Calculated properties

formula, symmetry, system, theory, mean atomic volume [Å³/atom], expt.
orthorhombic VCsTeO6, No. 74, -, PBE+U, 14.7, -
hexagonal AlInTe3, No. 194, -, SevenNet-0 (machine-learned potential), 32.4, -
InAu7O4, C2/m, -, r2SCAN meta-GGA, 18.6, -
cubic PbTiO3, Pm-3m, started as Pmmm, DFT (PBE), 12.5, "PbTiO3 (P4mm): volume 12.68 Å³/atom (298 K, diffraction)"
hexagonal Pt6RhIr, No. 187, -2.4% biaxial strain parallel to (0001), SevenNet-0 (machine-learned potential), 15.0, -
In4AlP5, R3m, +1% uniaxial strain along [0001], PET-OMat-S+D3(BJ) (machine-learned potential), 24.5, -
tetragonal NbZrSr2O6, No. 123, -, DFT (PBEsol), 13.5, -
Fe2Co2PtNi, Amm2, +1.2% biaxial strain in the (010) plane, PET-OMat-S (machine-learned potential), 12.2, -